DFT results

When GaMn2Pt5 (Pbam) is calculated with DFT-r2SCAN, the mean atomic volume is 15 A^3/atom.
We ran DFT-r2SCAN on CdCu2S3SiTe(110) (Cm) and found that its specific surface energy is 0.5 J/m².
When magnesium metaborate (C2/c) is calculated with HSE06 with spin-orbit coupling, the calculated energy gap is 8.9 eV.
We ran Boltzmann equation in r2SCAN+rVV10 on CdHgMg2S4 (I-42m) and found that its fractional contribution of intermode tunnelling to κ_ph at T = 300 K from the phonon Boltzmann equation in r2SCAN is 4.52 %, its anisotropy factor κ_lat(max)/κ_lat(min) at T = 300 K from the BTE with the r2SCAN meta-GGA is 2.14, its 300 K lattice thermal conductivity (LTC) in the lowest-κ direction from r2SCAN Boltzmann transport calculations is 1.96 W/m-K, its mean relative phonon linewidth at 300 K (BTE, r2SCAN) is 2.29 % and its direction-averaged lattice thermal conductivity κ_L at 300 K from dispersion-corrected r2SCAN is 3.4 W/m-K.
We ran DFT-r2SCAN on CGeNbV (P-3m1) and found that its ρ_el-ph (T = 300 K, lowest-resistivity direction) is 27.25 μΩ·cm.
We ran Boltzmann equation in r2SCAN+rVV10 on BaSn2P2 (R-3m) and found that its mean relative phonon linewidth at 300 K (BTE, r2SCAN) is 0.75 %.
When rock-salt yttrium arsenide is calculated with DFT-PBEsol, the compression modulus is 83 GPa.
We ran DFT-r2SCAN on AsBiNiO5 (P-1) and found that its r2SCAN BTE mean free path Λ_50 at 50% thermal conductivity accumulation at 300 K is 52.2 nm and its Γ_4ph/Γ_total of heat-carrying phonons at 300 K (r2SCAN, BTE) is 5.4 %.
We ran r2SCAN+rVV10 on dicalcium nitride(0001) (R-3m) and found that its WF is 3.6 eV. In the lab, Ca2N (R-3m) shows a work function of 3.5 eV (photoemission).
We ran r2SCANh on PbBPO5 (P3121) and found that its total magnetic moment per atom is 0.0 μB per atom.
We ran DD-r2SCANH with spin-orbit coupling on Ca3PbSe4 (R-3m) and found that its calculated energy gap is 2.5 eV.
When La2ZnTiO6 (P21/c) is calculated with DFT-r2SCAN, the formation energy from the elements is -3.3 eV/atom.
When Pt2Se3 (Pmmn) is calculated with optB86b-vdW, the formation energy from the elements is -0.2 eV/atom.
We ran the Bethe-Salpeter equation for an X-ray absorption spectrum (on r2SCAN's bands) on nitrogen (R-3c) and found that its BSE-calculated cross-section σ at the first peak of the nitrogen K-edge NEXAFS spectrum is 13.09 Mb.
When CuGa2O12Se4 (P2_1/c) is calculated with r2SCAN+U+rVV10 (remark: the magnetic order is undecided), the largest atom-resolved magnetic moment is 0.73 Bohr magnetons, the volume magnetization μ_0M is 0.00 T and the energy of the lowest non-ferromagnetic order relative to the ferromagnetic state is 0.0 meV per magnetic atom.
We ran r2SCAN+rVV10 on Hg2In4Rb(110) (Cmmm) and found that its specific surface energy is 0.5 J/m².